First-principles data

Formula	Space group	Case	Functional	Remark	Result	experimental value
hexagonal Be3Sn	P-6m2	-	PBE	-	density of states within about 0.2 eV of the Fermi level 0.455 states/eV per atom; mean Fermi velocity 7.407 10⁵ m/s	-
purple plague (AuAl2)	-	-	r2SCAN	-	density of states within about 0.2 eV of the Fermi level 0.290 states/eV per atom; mean Fermi velocity 11.35 10⁵ m/s	-
orthorhombic FeCoB2	Pmn2_1	(010) in-plane biaxial strain of +1.5%	LDA	-	density of states within about 0.2 eV of the Fermi level 0.747 states/eV per atom; spin polarisation near the Fermi level -70.68 %; largest spin moment on one atom 0.946 μB	-
monoclinic ordered Ta0.6Nb0.4P	Cm	-	SCAN	-	density of states within about 0.2 eV of the Fermi level 0.148 states/eV per atom	-
hexagonal V3As2Se3	P-62m	-	LDA	-	density of states within about 0.2 eV of the Fermi level 0.797 states/eV per atom; spin polarisation near the Fermi level 42.60 %; largest spin moment on one atom 1.247 μB	-
tetragonal TiNbCuAl5	P4/mmm	-	WC	-	density of states within about 0.2 eV of the Fermi level 0.733 states/eV per atom	-
PbSi2CGe2	P3m1	-	PBEsol	-	density of states within about 0.2 eV of the Fermi level 0.288 states/eV per atom	-
nickel	-	(111) in-plane biaxial strain of -1.5%	PBE	-	density of states within about 0.2 eV of the Fermi level 1.545 states/eV per atom; mean Fermi velocity 2.981 10⁵ m/s; spin polarisation near the Fermi level -78.56 %; largest spin moment on one atom 0.659 μB; energy relative to the unstrained cell 6.401 meV/atom; mean in-plane stress, positive in tension -6.734 GPa	unstrained Ni (fcc, Fm-3m): ordered moment = 0.6 μB (for Ni, 0 K, neutron diffraction)
hexagonal Ti3Bi	P6_3/mmc	-	PBEsol	-	density of states within about 0.2 eV of the Fermi level 1.503 states/eV per atom	-
orthorhombic WTiO4	Cmmm	-	PW91	-	density of states within about 0.2 eV of the Fermi level 0.625 states/eV per atom	-
orthorhombic WNbSi2	Immm	-	r2SCAN	-	density of states within about 0.2 eV of the Fermi level 0.515 states/eV per atom; mean Fermi velocity 7.217 10⁵ m/s	-
B2 YAu	-	-	PBEsol	-	density of states within about 0.2 eV of the Fermi level 0.605 states/eV per atom; mean Fermi velocity 6.042 10⁵ m/s; shear modulus (Hill average) 35.52 GPa; Young's modulus (Hill average) 94.82 GPa; elastic constant C11 138.8 GPa; elastic constant C12 73.97 GPa	-
ZrTiN	Cmmm	+2% uniaxial strain along [010]	LDA	-	density of states within about 0.2 eV of the Fermi level 0.594 states/eV per atom	-
tetragonal ordered Ta0.5Nb0.5Pt3	P4/mmm	fixed TaNbCo6 cell	PBE	-	density of states within about 0.2 eV of the Fermi level 0.980 states/eV per atom	-
Hf2Ti2Si3Ge	Pm	-	PBE	-	density of states within about 0.2 eV of the Fermi level 0.320 states/eV per atom	-
monoclinic MoReC2Te2	P2/m	fixed MoReC2Se2 cell	PBE	-	density of states within about 0.2 eV of the Fermi level 0.366 states/eV per atom	-
rhombohedral Pt2Si3C3Sn2	R3m	-	LDA	-	density of states within about 0.2 eV of the Fermi level 0.210 states/eV per atom	-
orthorhombic GaAlSe3	Imma	fixed GaAlS3 cell	PBEsol	-	density of states within about 0.2 eV of the Fermi level 0.157 states/eV per atom	-
tetragonal Sr2RuNbO6	I4/m	-	revPBE	-	density of states within about 0.2 eV of the Fermi level 0.337 states/eV per atom; spin polarisation near the Fermi level -88.04 %; largest spin moment on one atom 0.744 μB	-
orthorhombic LiSi2C4	Amm2	-	PBE	-	density of states within about 0.2 eV of the Fermi level 0.184 states/eV per atom	-
monoclinic NiAuSn6Bi2	C2	(010) in-plane biaxial strain of -1.5%	PBE	-	density of states within about 0.2 eV of the Fermi level 0.449 states/eV per atom	-
cubic hafnium nitride	Fm-3m	fixed TiN cell	PBEsol	-	density of states within about 0.2 eV of the Fermi level 0.239 states/eV per atom; mean Fermi velocity 13.09 10⁵ m/s; shear modulus (Hill average) 275.0 GPa; Young's modulus (Hill average) 723.4 GPa; elastic constant C11 1504 GPa; elastic constant C12 227.1 GPa	unstrained HfN (cubic, Fm-3m): shear modulus = 202 GPa; unstrained HfN (fcc, Fm-3m): Young's modulus = 530 GPa
tetragonal yttrium nickel borocarbide	I4/mmm	(110) in-plane biaxial strain of +3%	PBEsol	-	density of states within about 0.2 eV of the Fermi level 0.488 states/eV per atom; energy relative to the unstrained cell 22.20 meV/atom; mean in-plane stress, positive in tension 10.96 GPa	-
AlB2-type niobium diboride	P6/mmm	-2% [0001] uniaxial strain	r2SCAN	-	density of states within about 0.2 eV of the Fermi level 0.314 states/eV per atom; mean Fermi velocity 8.641 10⁵ m/s; energy relative to the unstrained cell 4.271 meV/atom; uniaxial stress, positive in tension -6.990 GPa	-
cubic TmHg	Pm-3m	-	PW91	doubtful: the average over energy may be far from the value at the Fermi level itself, and can even change the other way	density of states within about 0.2 eV of the Fermi level 4.075 states/eV per atom; mean Fermi velocity 0.997 10⁵ m/s; spin polarisation near the Fermi level -86.34 %	-
monoclinic TaZrTe4	P2/m	-	PBE+D3(BJ)	-	density of states within about 0.2 eV of the Fermi level 0.536 states/eV per atom	-
rhombohedral ScNbCS	R3m	-0.8% [0001] uniaxial strain	PBEsol	-	density of states within about 0.2 eV of the Fermi level 0.302 states/eV per atom; mean Fermi velocity 3.328 10⁵ m/s; energy relative to the unstrained cell 0.812 meV/atom; uniaxial stress, positive in tension -1.877 GPa	-
WC-type MoN	P-6m2	-	LAK	-	density of states within about 0.2 eV of the Fermi level 0.516 states/eV per atom; mean Fermi velocity 6.630 10⁵ m/s	-
hexagonal LaZn2	P6/mmm	-	PBE	-	density of states within about 0.2 eV of the Fermi level 0.827 states/eV per atom; mean Fermi velocity 4.020 10⁵ m/s	-
nickel(II) telluride	-	sheet	r2SCAN	-	density of states within about 0.2 eV of the Fermi level 0.830 states/eV per atom	-
L10 FePt	P4/mmm	+1.6% biaxial strain in the (001) plane, other dimensions held	WC	-	density of states within about 0.2 eV of the Fermi level 0.683 states/eV per atom; mean Fermi velocity 4.803 10⁵ m/s; spin polarisation near the Fermi level -41.32 %; largest spin moment on one atom 2.888 μB; energy relative to the unstrained cell 10.32 meV/atom; mean in-plane stress, positive in tension 7.371 GPa	FePt (P4/mmm): ordered moment = 2.8 μB (for Fe, by neutron diffraction, on a bulk sample)
B2NAs	C2/m	on the lattice of B2NP	rev-vdW-DF2	-	density of states within about 0.2 eV of the Fermi level 0.245 states/eV per atom	-